Calculated properties

Task: estimate the PBEsol result for yavapaiite-type BaGeP2O8 (uniaxial strain ∥ [100]: -3%, transverse dimensions constant).
Answer: computed smallest direct gap 4.644 eV

Task: estimate the HSE06@PBE result for monoclinic HfZrO4 (Pc, No. 7) (under biaxial strain of -2.4% in the (001) plane, other dimensions fixed).
Answer: computed smallest direct gap 6.232 eV

Task: estimate the HSE06@PBE result for SnGe5N8 (F-43m) (-1.6% uniaxial strain along [001]).
Answer: computed smallest direct gap 2.627 eV

Q: What does PBE give for tetragonal NaAlTe2 (I4/mcm, No. 140) (-0.5% (001) biaxial strain)?
A: The computed smallest direct gap is 1.124 eV.

Task: estimate the LDA (VWN) result for hexagonal MoWTe4 (P-6m2, No. 187).
Answer: computed smallest direct gap 0.923 eV

Q: What does LDA give for MoSeS (C2/m) (+2% biaxial strain in the (100) plane, other dimensions held)?
A: The computed smallest direct gap is 1.279 eV.

Task: estimate the optB88-vdW result for monoclinic SnGeSSe (P21/m, No. 11) (-0.5% (001) biaxial strain).
Answer: computed smallest direct gap 0.980 eV

Q: What does HSE06@PBE give for cubic Y2O3 (Ia-3, No. 206)?
A: The computed smallest direct gap is 5.732 eV.
When Y2O3 (Ia-3) is measured, the band gap is 5.6 eV (cubic).

Task: estimate the revTPSS result for calcium-ferrite-type CaCo2O4 (+0.5% uniaxial deformation along [100]).
Answer: computed smallest direct gap 0.805 eV

Q: What does PBE give for rhombohedral CdB2HfO6 (R-3, No. 148) (under 1.5 GPa pressure)?
A: The computed smallest direct gap is 4.657 eV.

Task: estimate the PBE0@PBE result for t-ZrO2 (-0.8% (001) biaxial strain).
Answer: computed smallest direct gap 6.961 eV
When ZrO2 (tetragonal, P42/nmc) is measured, the smallest direct gap is 5.87 eV (film, nanostructure, 5 nm layers in Al2O3 nanolaminate, Al2O3 absorption subtracted, optical transmission and reflection).

Q: What does HSE06@PBE give for cubic KCaZrTaO6 (F-43m, No. 216) (under 8 GPa pressure)?
A: The computed smallest direct gap is 4.693 eV.

Q: What does PBE give for hexagonal HgMgSe2 (P63mc, No. 186)?
A: The computed smallest direct gap is 0.269 eV.

Q: What does r²SCAN give for trigonal HfZrSiO6 (P3m1, No. 156)?
A: The computed smallest direct gap is 2.863 eV.

Task: estimate the PBEsol result for monoclinic CdZn5O6 (Cm, No. 8) (+1.6% uniaxial deformation along [001]).
Answer: computed smallest direct gap 0.361 eV

Q: What does r²SCAN give for tetragonal GeO2 (P42/mnm, No. 136) (lattice fixed to that of TiO2)?
A: The computed smallest direct gap is 0.852 eV.
Measurements on unstrained GeO2 (rutile, P42/mnm) find a band gap of 4.68 eV (10 K, optical absorption).

Task: estimate the HSEsol result for tetragonal Ba2HfPbO6 (P4/mmm, No. 123).
Answer: computed smallest direct gap 1.695 eV

Task: estimate the GW (G0W0 from PBE) result for trigonal MgZnSe2 (P3m1, No. 156).
Answer: computed smallest direct gap 2.657 eV

Task: estimate the LDA result for hexagonal GeSe (P63mc, No. 186).
Answer: computed smallest direct gap 1.159 eV
Measurements on GeSe (orthorhombic layered, Pnma) find a smallest direct gap of 1.21 eV (300 K, photoreflectance).

Task: estimate the HSE06@PBE result for monoclinic KYHg2Cl8 (Cm, No. 8) (lattice fixed to that of KYCd2Cl8).
Answer: computed smallest direct gap 3.337 eV

Task: estimate the rev-vdW-DF2 result for BN (P-6m2) (+2% biaxial strain in the (0001) plane).
Answer: computed smallest direct gap 4.246 eV
Experimentally, BN (hexagonal (layered), P63/mmc) has a smallest direct gap of 6.42 eV (film, 300 K, photocurrent excitation spectroscopy).

Q: What does HSE06 give for zinc-blende GaN (F-43m, No. 216) (uniaxial strain ∥ [001]: +2.4%, transverse dimensions constant)?
A: The computed smallest direct gap is 2.571 eV.
When unstrained GaN (zincblende, F-43m) is measured, the band gap is 3.23 eV (direct, modulated photoreflectance).

Q: What does HSE06@PBE give for monoclinic Ge3SiO8 (C2, No. 5) (+1% uniaxial deformation along [100])?
A: The computed smallest direct gap is 5.485 eV.

Q: What does optB88-vdW give for monoclinic SnO2 (C2/c, No. 15)?
A: The computed smallest direct gap is 0.971 eV.
Experiment gives SnO2 (tetragonal, P42/mnm) a band gap of 3.54 eV (300 K).